First-principles data

AlCuTe2 [I-42d] by PET-OMAD-S (machine-learned potential) → volume 27.0 Å³/atom
SnLi2F6 [P-31m] by r²SCAN (remark: doubtful: two programs disagree under PBEsol) → lattice thermal conductivity across the c axis at 300 K 4.406 W/(m K)
Al3In4P6As [Cm], in the unit cell of In4Al3P6Sb by GGA-PBEsol (remark: doubtful) → mean electronic relative permittivity 10.28, long-wavelength refractive index (mean over directions) 3.206
In2Y6O [Fm-3m] by GGA-PBEsol → formation energy -0.97 eV/atom
Zr4N2TeSe [P-6m2] by GGA-PBEsol → lowest optical phonon at the zone centre (negative if imaginary) 91.96 cm⁻¹, resistivity from phonons at 300 K (in the basal plane) 23.79 μΩ cm, resistivity from phonons at 300 K (along c) 34.82 μΩ cm, electron-phonon coupling constant λ 0.486, electrons' mean free path at 300 K 5.761 nm
RuSi [P4/nmm] by OFR2 → density of states within about 0.2 eV of the Fermi level 0.518 states/eV per atom, mean Fermi velocity 3.474 10⁵ m/s
WRbCs2Cl6 [Fm-3m] by r2SCAN+D3(BJ) → density of states within about 0.2 eV of the Fermi level 1.405 states/eV per atom
MoZrSi2 [P2_1/m] by r2SCAN+SOC → volume 15.8 Å³/atom
Al2GaInN4 [C2/m] by PET-MAD-S 1.6+D3(BJ) (machine-learned potential) → volume 9.5 Å³/atom
RbLiGa2S4 [I-4] by PET-OMAD-S (machine-learned potential) → lowest optical phonon at the zone centre (negative if imaginary) 61.24 cm⁻¹
LuCsSSe [R3m] by GGA-PBEsol → bulk modulus 43 GPa
SnSi5C6 [P-4m2] by PET-OMat-S (machine-learned potential) → lowest optical phonon at the zone centre (negative if imaginary) 125.2 cm⁻¹, mean lattice thermal conductivity at 300 K 133.0 W/(m K), lattice thermal conductivity across the c axis at 300 K 170.0 W/(m K), lattice thermal conductivity along the c axis at 300 K 59.08 W/(m K), mean lattice thermal conductivity at 300 K with a single isotope of each element 165.0 W/(m K)
PrMn2SiGe [Cmcm] by GGA-PBEsol → volume 15.9 Å³/atom
β-Sn [I41/amd], -1% biaxial strain in the (110) plane by HSE → volume 27.0 Å³/atom [measured: unstrained Sn (I41/amd): volume = 27.05 Å³/atom (diffraction)]
B4PAs2Sb [R3m], under biaxial strain of +0.5% in the (11-20) plane by GFN1-xTB (tight binding) → energy relative to the unstrained cell 0.757 meV/atom, mean in-plane stress, positive in tension 1.760 GPa
SnTi3 [Pm-3m], +0.5% strain applied along the [111] axis by HSE (remark: doubtful) → mean Fermi velocity 2.222 10⁵ m/s
TiCu3 [Fm-3m] by PET-OMat-S (machine-learned potential) → formation energy -0.07 eV/atom
AlTlLi2Se4 [I-4], under biaxial strain of -3% in the (001) plane by vdW-DF-C09 → energy relative to the unstrained cell 4.877 meV/atom, mean in-plane stress, positive in tension -1.106 GPa
CoTe5 [P2/m], P = 3 GPa by HSE → density of states within about 0.2 eV of the Fermi level 0.476 states/eV per atom
AgNiHf [I4mm] by LAK → formation energy -0.09 eV/atom
Fe4Mo [Fmmm] by GGA-PBEsol (remark: doubtful: it relaxed to a cell whose proportions differ from the given one's by over 8%) → magnetic moment 1.69 μB/atom
ThCaI2Br4 [C2] by rev-vdW-DF2 (remark: doubtful: it includes the strain energy of another functional's geometry) → formation energy -1.96 eV/atom
BiSn6Au3Sb2 [C2/m], -0.75% strain applied along the [001] axis by GGA-PBEsol → calculated band gap 0.00 eV
In2LaNC2 [P-3m1] by MACE-MPA-0 (machine-learned potential) → formation energy 0.65 eV/atom